Within r²SCAN+D3(BJ)+SOC, zinc-blende ZnS (F-43m) is found to have an average volume per atom of 19 Å³ per atom. When it is measured, the volume is 19.84 Å³/atom (diffraction).
PdNiSi (F-43m) was studied in LDA (remark: doubtful), where its electronic density of states at the Fermi level N(EF) equals 0.556 states/eV per atom.